DFT results

Measurements on InAs (wurtzite, P63mc) find a band gap of 0.48 eV (nanostructure, 10 K, polarized photocurrent spectroscopy). hybrid DFT (HSE06) predicts that wurtzite InAs (P63mc) (-1% biaxial strain in the (0001) plane) has a theoretical min. direct gap of 0.273 eV.
As measured, WSe2 (P63/mmc) has a volume of 20.15 Å³/atom (diffraction). PET-MAD-S 1.6+D3(BJ) (machine-learned potential) gives 2H-tungsten diselenide a cell volume per atom of 20.8 Å3/atom.